According to r²SCANh, BiCu15CdZn8Ge7S32 (P1) has a heat of formation of -0.59 eV atom⁻¹.
According to HSE06, Be3As2 (I-42d) has a heat of formation of -0.17 eV atom⁻¹.
At the r2SCAN level, Cs2Ni3BC13Te4 (P-6) shows a heat of formation of -0.20 eV atom⁻¹.
At the r²SCAN+rVV10 level, the sodium gallium oxide NaGaO2 (R-3m, no. 166) shows a heat of formation of -2.10 eV atom⁻¹.
At the r²SCANh level, BaAg2GeS4 (I-42m) shows a heat of formation of -0.97 eV atom⁻¹.
At the r²SCAN+rVV10 level, Ca3WO6 (P21/c) shows a heat of formation of -3.11 eV atom⁻¹. When Ca3WO6 (P21/c) is measured, the formation enthalpy is -2930 kJ/mol, or -3.04 eV/atom (298 K, thermochemical tables).
At the r2SCAN level, the bismuth gold oxide BiAu3O6 (R3m, no. 160) shows a heat of formation of -0.38 eV atom⁻¹.
At the r2SCAN level, Lu6Zr13N20 (I4/m) shows a heat of formation of -1.96 eV atom⁻¹.